| crystal | space group | case | theory | remark | highest Γ-point phonon frequency [cm⁻¹] | measured |
|---|---|---|---|---|---|---|
| KIn4 | I4/mmm | - | hybrid DFT (HSE06) | without LO-TO splitting | 163 | - |
| InScY2N4 | Cmmm, orthorhombic | -3% [010] uniaxial strain, lateral dimensions fixed | DFT (PBEsol) | without LO-TO splitting | 654 | - |
| CdHgSTe | Pmm2 | +1.6% biaxial strain in the (001) plane | GAM | without LO-TO splitting | 218 | - |
| Ga8PAs3Sb4 | R3m, rhombohedral | - | DFT (r2SCAN) | without LO-TO splitting | 350 | - |
| K2NiF4-type Rb2ZnF4 | I4/mmm | - | DFT (LDA) | without LO-TO splitting | 410 | - |
| RuTaK2O6 | Fm-3m, cubic | - | DFT (PBEsol) | doubtful; without LO-TO splitting | 863 | - |
| Pt4Nb3 | I4/mmm, tetragonal | - | hybrid DFT (HSE06) | without LO-TO splitting | 249 | - |
| Hf2AgCu | P4mm | - | DFT (PBEsol) | without LO-TO splitting | 173 | - |
| Ge4SSeTe2 | R3m, rhombohedral | at 6 gigapascals | DFT (r2SCAN) | without LO-TO splitting | 246 | - |
| Ag5Ba2AsSe5S | Cm, monoclinic | - | DFT (r2SCAN) | without LO-TO splitting | 246 | - |
| NiZnAl | P42/mmc | - | DFT (PBEsol) | without LO-TO splitting | 360 | - |
| ScSb2Se2S2Br | C2/m, monoclinic | +2% uniaxial deformation along [010] | r2SCAN+D3(BJ) | without LO-TO splitting | 291 | - |
| zinc-blende CuO | - | +2.4% [110] uniaxial strain, lateral dimensions fixed | DFT (LDA) | without LO-TO splitting | 365 | unstrained CuO (monoclinic tenorite, C2/c): highest zone-centre phonon 633.5 cm⁻¹ (powder, in situ Raman) |
| AuMnSc2C | P4/mmm, tetragonal | at 4 gigapascals | hybrid DFT (HSE06) | not the ground state; without LO-TO splitting | 674 | - |
| In4NPAs2 | P3m1 | +3% biaxial strain in the (10-10) plane, other dimensions held | SevenNet-0 (machine-learned potential) | without LO-TO splitting | 446 | - |
| PbRaSe2 | R-3m, rhombohedral | - | DFT (r2SCAN) | without LO-TO splitting | 140 | - |
| Ta3Ir | Pm-3n | - | PET-OMAD-S (machine-learned potential) | without LO-TO splitting | 253 | - |
| AlCo2Ge2 | P-3m1, trigonal | - | DFT (LDA) | without LO-TO splitting | 365 | - |
| HfSr4Ge3O12 | P-1, triclinic | fixed Ca4HfGe3O12 cell | DFT (r2SCAN) | without LO-TO splitting | 938 | - |
| NbFeF6 | Fm-3m, cubic | - | DFT (r2SCAN) | doubtful: the run may have ended in a false, metastable or unconverged electronic or spin state; without LO-TO splitting | 872 | - |
| Mg2CuIn | Cmmm | - | DFT (LDA) | without LO-TO splitting | 328 | - |
| CdNi2Ca | R-3m, rhombohedral | fixed BaNi2Cd cell | hybrid DFT (HSE06) | without LO-TO splitting | 209 | - |
| Au4Pt | I4/m, tetragonal | biaxially strained by +1.5% in the (100) plane, cell otherwise fixed | EAM (force field) | without LO-TO splitting | 119 | - |
| ZrSiC2 | P3m1, trigonal | at 7.5 gigapascals | DFT (PBEsol) | without LO-TO splitting | 802 | - |